Calculated properties

r²SCAN+D3(BJ)-ATM gives AlSeI (#12) a calculated largest spacing between adjacent energy levels near the Fermi level of 2.261 eV and a calculated E_gap (HOMO-LUMO) of 2.261 eV.

MS1 predicts that TiRu4NiAl2 (#166) has a density of states within about 0.4 eV of the Fermi energy of 0.598 states/eV per atom.

DFT-r2SCAN predicts that B substituting for C (next to 6 Hf) in Hf2ZrC2N (P3m1) (5.56% B) has a lattice parameter a of 3.277 Å, a cell parameter along the c axis of 8.026 Å, an average distance from the impurity site to the 6 nearest atoms of 2.324 Å and a volumetric strain based on volume per atom of 0.404 %.

DFT (LDA) gives a neutral vacancy on the silicon sublattice (V(Si)) in Sc4SiAsS2 (#10) (32-site supercell) a density of states within about 0.4 eV of the Fermi energy of 0.364 states/eV per atom.

GW (G0W0@r²SCAN) predicts that zinc-site magnesium (Mg(Zn)) (site 2 of 3) in ordered Cd0.25Zn0.75S0.5Se0.5 (#6) (1 of 12 replaced) has a calculated largest spacing between adjacent energy levels near the Fermi level of 2.511 eV and a calculated E_gap (HOMO-LUMO) of 2.511 eV.

DFT-r2SCAN gives a (0001) slab of TaW2Mo2 (#166) (9.1-Å-thick slab) a vacuum work function of 4.1 eV.

DFT-PBEsol gives Cs2NaVO4 (#11) a cell volume per atom of 19 Å³/atom. In the lab, it shows a volume of 20.14 Å³/atom (diffraction).

DFT-r2SCAN predicts that the (010) surface of Ag2SnSe3 (Cmc21) (3.7 Å film) has a surface energy per unit area of 0.3 J m⁻².

DFT-r2SCAN predicts that a neutral vacancy on the indium sublattice (V(In)) in Sc3InO (#221) (35-site supercell) has a mean outward NN displacement Δr around the defect of 0.004 Å and a largest displacement of a host atom of 0.027 Å.

PET-MAD-S 1.6 (machine-learned potential) predicts that a (101) slab of Sr3Au2Sn (#123) (7.2-Å-thick slab) has a surface energy per unit area of 0.8 J m⁻².

DFT (LDA) predicts that ordered Mg0.2Zn0.8O (#71) has a formation energy of -1.8 eV per atom.

PET-OMAD-S (machine-learned potential) predicts that Zr2TiN2 (#12) has a wavenumber of the lowest-lying optical phonon at the Brillouin zone centre (negative if imaginary) of 166.3 1/cm.

DFT-HSE06 predicts that W3CoB3 (Cmcm) has a density of states within about 0.4 eV of the Fermi energy of 0.310 states/eV per atom.

DFT-r2SCAN gives Zn substituting for Ga in Zr4GaC2P (P-6m2) (1 in 4) a substitution energy of 1.0 eV.

OFR2 gives a neutral Pb vacancy (site 4 of 4) in Pb4SnSeTe4 (I4mm) (30-atom cell, from the pure elements) (remark: doubtful: it includes the strain energy of another functional's geometry) an E_f of 2.1 eV.

SG4 gives platinum-site zinc (Zn(Pt)) in PtPd3P (#12) (1 of 6 replaced) a density of states within about 0.4 eV of the Fermi energy of 0.441 states/eV per atom.

DFT-r2SCAN gives lanthanum-site strontium (Sr(La)) in La2PdO2 (#139) (1 of 10 replaced) (remark: doubtful: it includes the strain energy of another functional's geometry) a substitution energy of 1.5 eV.

AM05 predicts that a neutral native carbon interstitial (C(i)) in Hf4BC3 (#221) (32-site supercell) has a density of states within about 0.4 eV of the Fermi energy of 0.217 states/eV per atom.

DFT-PBEsol gives Ba6ZrO8 (#225) (remark: doubtful: two programs disagree under PBEsol) a formation energy of -2.9 eV per atom.

PET-OMat-S (machine-learned potential) gives Sc2Ni3Si (#194) a formation energy of -0.7 eV per atom.

r²SCAN+SOC predicts that a (100) slab of Cs2PbCl2Br2 (#139) (8.4-Å-thick slab) has a VBM depth below vacuum of 5.5 eV.

DFT (LDA) predicts that Li2YLuPt2Ge2 (#115) (remark: doubtful: it includes the strain energy of another functional's geometry) has a mixing enthalpy with respect to F-43m LiLuPtGe and F-43m LiYPtGe of 0.243 meV per atom.

DFT-HSE06 predicts that a neutral platinum-on-iron antisite defect (Pt(Fe)) in Sc2FePt (#225) (32-site supercell, all Δμ = 0 relative to the elemental phases) (remark: doubtful: it includes the strain energy of another functional's geometry) has an E_f of -5.0 eV.

vdW-DF3-opt2 predicts that a (110) slab of Y5PtAu4 (#123) (5.0-Å-thick slab) has a density of states within about 0.2 eV of the Fermi energy of 0.890 states/eV per atom.

r²SCAN-L predicts that Ta2NbWSe8 (#25) has a density of states within about 0.4 eV of the Fermi energy of 0.561 states/eV per atom.

DFT-r2SCAN predicts that a neutral vacancy on the antimony sublattice (V(Sb)) (site 1 of 3) in In2GaAl3Sb6 (#1) (36-site supercell, all Δμ = 0 relative to the elemental phases) (remark: doubtful) has an E_f of 3.1 eV.

MS1 predicts that a (100) slab of ZrS (#129) (16.1-Å-thick slab) (remark: doubtful: it includes the strain energy of another functional's geometry) has a surface energy per unit area of 1.1 J m⁻².

DFT-PBEsol gives GaAl2PAs2 (#71) (remark: without LO-TO splitting) a highest phonon wavenumber at q = 0 (without LO–TO splitting) of 286 1/cm.

HISS predicts that a (110) slab of Rh4Cu (#87) (4.2-Å-thick slab) has a vacuum work function of 4.6 eV.

SCAN predicts that BaSrSn4O6 (Amm2) has a cell volume per atom of 20 Å³/atom.

rev-vdW-DF2 predicts that ordered Sn0.4Si0.2Ge0.4 (#8) has a density of states within about 0.4 eV of the Fermi energy of 0.096 states/eV per atom.

rVV10 gives P substituting for S (site 1 of 3) in NbW3S3Se5 (P3m1) (1 in 9) a density of states within about 0.4 eV of the Fermi energy of 0.372 states/eV per atom.